DFT results

FeB-type lanthanum monosilicide [Pnma] (no spin) was studied in r²SCAN, where its average volume per atom equals 25.9 Å3/atom. As measured, LaSi (Pnma) has a volume of 25.16 Å³/atom (diffraction).
Within r²SCAN+rVV10, HgGaSbTe [R3m] is found to have an E_f of -0.18 eV atom⁻¹.
Within r²SCAN+DMFT at 600 K with a fixed double counting, Co₂Fe₂Ge [R3̄m] is found to have a spectral weight on magnetic ions normalised to the total at the poorer edge of the DMFT energy gap, assigned 0 if there is no gap or a broad band sets it of 0.00 % and a mean long-time local moment on iron in dynamical mean-field theory of 2.21 μ_B.
Within rev-vdW-DF2, SrBi2Se4 [R-3m] is found to have an E_f of -0.86 eV atom⁻¹.
CdMg₂Se₃ [Cc] was studied in r²SCAN, where its total magnetic moment per atom equals 0.00 μ_B/atom.
BiYO₄ [P2/c] was studied in r²SCAN, where its mass density equals 7.61 g cm⁻³, its decomposition energy (negative if stable) equals -7 meV atom⁻¹ and its cohesive energy per atom equals 5.14 eV atom⁻¹.
In₃Y₆O [Cmc2₁] was studied in r²SCAN, where its total magnetic moment per atom equals 0.00 μ_B/atom.
Within r²SCAN+rVV10, Be₂MgSe₃ (101) [Cc] is found to have a surface energy γ of 0.61 J/m^2.
Within r²SCAN+rVV10, Bi₃O₅ (310) [C2/m] is found to have a surface energy γ of 0.57 J/m^2.
scandium sesquioxide [R3̄c] was studied in r²SCAN, where its E_f equals -3.82 eV atom⁻¹. Measurements on Sc2O3 (Ia-3) find a formation enthalpy of -1910.6 kJ/mol.
Within r²SCAN, UCaNa₄O₆ [Fdd2] is found to have an average volume per atom of 13.4 Å3/atom.
CuBa₂F₆ [Cmce] was studied in PBE0, where its calculated band gap equals 5.73 eV.
Ti₃MgN₄ [Cmmm] was studied in r²SCAN, where its mass density equals 4.87 g cm⁻³, its decomposition energy (negative if stable) equals -2 meV atom⁻¹, its cohesive energy per atom equals 6.13 eV atom⁻¹ and its N(EF) equals 0.31 per eV per atom.
Al₂MnSi (111) [P4₂/mnm] (no spin) was studied in r²SCAN, where its surface energy γ equals 1.66 J/m^2.
Within r²SCAN+rVV10, AgSbS [Pnma] is found to have an average volume per atom of 26.6 Å3/atom.
Within r²SCAN+U, Mn₂SrF₆ (112̄0) [P3̄1m] is found to have a surface energy γ of 0.59 J/m^2.